Within HSE06, BaS4Ti in C2/c, No. 15 is found to have a calculated band gap of 2.3 eV.
Within PBEsol, Mn13Co2 in C2/m (remark: doubtful) is found to have a magnetic moment per atom of 0.1 μB/atom.
Within r2SCAN, PSiTi in P4/nmm, No. 129 (under uniaxial strain of +1% in the [110] direction) is found to have an a-axis length of 3.402 Å, a cell parameter along the c axis of 7.698 Å, a mass density of 3.985 g/cm³, an average nearest-neighbor distance of 2.499 Å, a distance from silicon to the closest atom in its first coordination shell of 2.393 Å and a maximum distance from Si to its first-shell neighbors of 2.693 Å.
Within PBEsol, Mn2SiGe in P21 is found to have an a-axis length of 4.555 Å, a lattice constant b of 4.554 Å, a cell parameter along the c axis of 4.558 Å, a mass density of 7.397 g/cm³, an average nearest-neighbor distance of 2.304 Å and a conventional unit cell angle β of 90.69 degrees.
AlAs4Ga6N3 in R3m, No. 160 was studied in PBEsol, where its volume per atom equals 18 Å^3/atom.
Cs2ScSe4Y in P-3m1, No. 164 was studied in DD-PBE0, where its calculated band gap equals 2.6 eV.
AlFeRu2 in Fm-3m, No. 225 was studied in PBEsol (remark: not the ground state), where its ΔHf equals -0.3 eV atom⁻¹.
Within r2SCAN, strontium iron tungstate in Fm-3m, No. 225 is found to have a volume per atom of 12 Å^3/atom. In experiments on Sr2FeWO6 (P21/c), the volume is 12.57 Å³/atom (diffraction).